Computed values

We ran HSE06@PBE on orthorhombic ZnCdNb₂O₇ [Imma, no. 74] and found that its computed direct gap E_g,dir is 3.755 eV.
When an atomically thin sheet of Zr₃Se₅S (keeping the Sn₃Se₅S lattice) is calculated with HSE03, the ionization energy is 6.27 eV.
We ran PET-MAD-S 1.6+D3(BJ) (machine-learned potential) on tetragonal Rb₅PCl₂ [P4/mmm, no. 123] and found that its ΔH_f is -1.16 eV atom⁻¹.
When KLaHf2O6 [Amm2] is calculated with mBJ, the reciprocal of the direction-averaged inverse hole effective mass is 1.711 m₀.
When tetragonal CaFCl [P4/nmm, no. 129] (-0.75% equibiaxial strain in (001)) is calculated with optB88-vdW, the volume per atom is 17.2 Å³/atom. In experiments on unstrained CaFCl (P4/nmm), the volume is 17.23 Å³/atom (diffraction).
When an atomically thin sheet of Zn₃NiBr₈ is calculated with DFT (PBEsol), the CBM depth below vacuum is 5.37 eV.
We ran DFT (PBE) on layered perovskite Sr₂MoO₄ (pressurized to 6 GPa) and found that its electronic DOS in a window of about ±0.2 eV centered on the Fermi energy is 0.331 states/eV per atom.
We ran GFN1-xTB (tight binding) on orthorhombic ordered InP₀.₅As₀.₅ [Pmn2₁, no. 31] (remark: without LO-TO splitting) and found that its highest phonon wavenumber at q = 0 (without LO–TO splitting) is 338 cm⁻¹.
We ran DFT (PBE) on HfZrO4 [P21/c] (-1.5% biaxial strain in the (001) plane) and found that its computed direct gap E_g,dir is 3.765 eV.
When Na2S [P63/mmc] is calculated with HSE06@PBE, the computed band gap is 2.59 eV.
When monoclinic indium germanate (ε_[001] = -1.5%, uniaxial) is calculated with DFT (PBEsol), the lattice parameter a is 6.684 Å, the unit-cell edge length b is 8.928 Å, the unit-cell edge length c is 4.886 Å, the density is 5.670 g/cm^3, the average nearest-neighbor distance is 1.821 Å and the minimum distance from Ge to its nearest neighbors is 1.732 Å. In the lab, In2Ge2O7 (C2/m) shows a = 6.647, b = 8.773, c = 4.918 Å (300 K, X-ray diffraction, on the paper's own axes).
We ran HSE06@PBE on rhombohedral gallium nitride [R3̄m, no. 166] and found that its computed direct gap E_g,dir is 1.909 eV. Measurements on GaN (P63mc) find a band gap of 3.4 eV (bulk).
We ran GLLB-SC on monoclinic ZrSn₂S₆ [C2/m, no. 12] ((001) biaxial strain, ε_∥ = -2.25%, ε_⊥ = 0) and found that its computed band gap is 1.83 eV.
We ran DFT (PBEsol) on ilmenite-type MnSnO3 [R-3] (-3% biaxial strain in the (0001) plane) and found that its volume per atom is 11.6 Å³/atom. When unstrained MnSnO3 (R-3) is measured, the volume is 12.02 Å³/atom (diffraction).
We ran DFT (PBEsol) on tetragonal BaPbTi₂O₆ [I4mm, no. 107] and found that its computed band gap is 1.90 eV.
When hexagonal titanium nitride [P6₃/mmc, no. 194] (keeping the ZrN lattice) is calculated with revTPSS, the electronic DOS in a window of about ±0.2 eV centered on the Fermi energy is 0.474 states/eV per atom.